{"formula": "Li2InBiCl6", "sg": "R-3", "xc": "PBEsol", "volume [Å³ per atom]": 27.9}
{"formula": "Ru2 Si1 Zr1", "sg": "Fm-3m", "case": "under 1.5 GPa", "xc": "r²SCAN", "frequency of the lowest Γ-point optical mode (negative values denote imaginary frequencies) [cm-1]": 222.2, "isotropic average of the lattice thermal conductivity tensor at 300 K [W/(m·K)]": 16.78, "Tr(κ_L)/3 at 300 K with zero isotopic mass variance [W/(m·K)]": 19.08}
{"formula": "La1 Mn2 P4 Ru2 Y1", "sg": "C222", "xc": "HISS", "bulk modulus B_0 [GPa]": 138}
{"formula": "Cd1 Ga4 Sb4 Te1", "sg": "R3m", "xc": "PBEsol", "C44 [GPa]": 22.87, "Poisson's ratio ν_H in the Hill approximation": 0.272, "aggregate compressional wave velocity V_P [km/s]": 3.849, "polycrystalline transverse sound velocity [km/s]": 2.155, "Debye temperature from elastic constants [K]": 230.8}
{"formula": "Sn3Se4Te2", "sg": "C2/m", "xc": "rVV10", "density ρ [g/cm^3]": 5.793, "mean NN distance [Å]": 2.798, "lattice parameter a [Å]": 13.49, "length of lattice vector b [Å]": 3.956, "lattice parameter c [Å]": 10.13, "angle β between the conventional lattice vectors a and c [deg]": 100.7}
{"formula": "Al2 N1 P1", "sg": "P-4m2", "xc": "PBEsol+D4", "remark": "without LO-TO splitting", "top zone-centre optical mode [cm-1]": 637}
{"formula": "D03-ordered Fe3Al", "case": "+2% biaxial strain parallel to (001)", "xc": "SevenNet-0 (machine-learned potential)", "volume [Å³ per atom]": 12.0}
{"formula": "As1 Ga3 Sb2", "sg": "P3m1", "xc": "PET-OMAD-S (machine-learned potential)", "C44 [GPa]": 25.92, "Poisson's ratio ν_H in the Hill approximation": 0.266, "empirically estimated Vickers hardness [GPa]": 4.410, "aggregate compressional wave velocity V_P [km/s]": 4.080, "polycrystalline transverse sound velocity [km/s]": 2.305, "Debye temperature from elastic constants [K]": 255.8}
{"formula": "Ba3SeO6", "sg": "R-3", "xc": "TM", "remark": "doubtful", "hole effective mass m_h* harmonically averaged over directions [mₑ]": 8.464}
{"formula": "Au8 Ta1 Ti1", "sg": "Cmmm", "xc": "HSE06", "volume [Å³ per atom]": 17.4}
{"formula": "Y2ScPt6Pd3", "sg": "C2/m", "xc": "r²SCAN", "frequency of the lowest Γ-point optical mode (negative values denote imaginary frequencies) [cm-1]": 71.85}
{"formula": "Ge1 La2 Zn3", "sg": "Pmm2", "xc": "PET-MAD-S 1.6 (machine-learned potential)", "bulk modulus B_0 [GPa]": 62}
{"formula": "F1 Na3 Te1", "sg": "Pm-3m", "case": "+3.6% strain along [111], no Poisson relaxation", "xc": "r2SCAN+D4", "ε_s": 10.4}
{"formula": "Ga3Al2N5", "sg": "R3m", "xc": "r²SCAN", "density ρ [g/cm^3]": 5.032, "mean NN distance [Å]": 1.910, "lattice parameter a [Å]": 3.144, "lattice parameter c [Å]": 38.52, "mean distance between the nitrogen site and the 4 closest atoms [Å]": 1.926}
{"formula": "Li1 O2 V1", "sg": "P6_3/mmc", "xc": "r²SCAN", "formation energy per atom [eV/atom]": -2.63}
{"formula": "Cu2 Ti1", "sg": "P6/mmm", "xc": "LDA", "volume [Å³ per atom]": 12.4}
{"formula": "rock-salt ZnTe", "experiment": "ZnTe (zinc blende, F-43m): highest zone-centre phonon 177 cm⁻¹ (single crystal, 300 K, off-resonance Raman)", "xc": "r²SCAN", "remark": "without LO-TO splitting", "top zone-centre optical mode [cm-1]": 55}
{"formula": "ordered Ba0.75Ca0.25O", "sg": "Pm-3m", "xc": "PBEsol", "remark": "doubtful: two programs disagree under PBEsol", "enthalpy of mixing ΔH_mix from the Fm-3m end members BaO and CaO [meV/atom]": 128.8}
{"formula": "C2 Mo1 Si2 Ta3", "sg": "P3m1", "case": "keeping the Ta3MoGa2C2 lattice", "xc": "HSE06", "N(E) within ~0.2 eV of E_F [states/eV per atom]": 0.389}
{"formula": "Mg1 Sr1 Zn2", "sg": "R3m", "xc": "optB86b-vdW", "remark": "doubtful: it includes the strain energy of another functional's geometry", "formation energy per atom [eV/atom]": -0.16}
{"formula": "In3GaP3As", "sg": "Pm", "case": "at 6 GPa", "xc": "LDA", "volume [Å³ per atom]": 22.5}
{"formula": "ordered TaIn0.5Al0.5", "sg": "I-4m2", "xc": "SCAN", "N(E) within ~0.2 eV of E_F [states/eV per atom]": 0.564, "average electron speed at the Fermi level [10⁵ m/s]": 4.463}
{"formula": "Cd2 In1 Na1 S3 Se1", "sg": "Cm", "xc": "PBEsol", "hole effective mass m_h* harmonically averaged over directions [mₑ]": 0.401, "isotropic shear modulus μ (Hill approximation) [GPa]": 12.53, "aggregate Young's modulus Y (VRH) [GPa]": 34.44, "highest phonon frequency at q = 0 for the cell used in the calculation [cm-1]": 307.3, "enthalpy of mixing ΔH_mix from the I-42m end members NaCd2InS4 and NaCd2InSe4 [meV/atom]": 1.487, "Poisson's ratio ν_H in the Hill approximation": 0.374}
{"formula": "O1 S3 Si2", "sg": "C2", "case": "+3% biaxial strain parallel to (010)", "xc": "HSE06", "calculated energy gap [eV]": 4.46}
{"formula": "Al1 N4 Sc2 Y1", "sg": "Cmmm", "xc": "r²SCAN", "d_max from Sc to its first coordination shell [Å]": 2.274}
{"formula": "N3 Ta4", "sg": "I4/mmm", "case": "+2.4% [001] uniaxial strain", "xc": "r2SCAN+SOC", "volume [Å³ per atom]": 11.9}
{"formula": "B1 In3 N5 Sc1", "sg": "R3m", "xc": "r²SCAN", "formation energy per atom [eV/atom]": -0.27}
{"formula": "ordered Sn0.6Si0.4", "sg": "R-3m", "xc": "PBEsol", "remark": "without LO-TO splitting", "top zone-centre optical mode [cm-1]": 438}
{"formula": "Al3 Nb2 Pd6 Ta1", "sg": "Cmmm", "xc": "r²SCAN", "N(E) within ~0.4 eV of E_F [states/eV per atom]": 0.576, "highest phonon frequency at q = 0 for the cell used in the calculation [cm-1]": 332.9, "enthalpy of mixing ΔH_mix from the P4/mmm end members NbPd2Al and TaPd2Al [meV/atom]": -0.632}
{"formula": "CoNiVSi3", "sg": "I212121", "xc": "PBEsol", "polycrystalline transverse sound velocity [km/s]": 4.203, "Debye temperature from elastic constants [K]": 594.9}
{"formula": "Nb1 Pd1 Rh2", "sg": "P4/mmm", "xc": "WC", "calculated energy gap [eV]": 0.00}
{"formula": "Ag1 Cu2 P1 Se4", "sg": "I-42m", "xc": "PET-MAD-S 1.6+D3(BJ) (machine-learned potential)", "bulk modulus B_0 [GPa]": 65}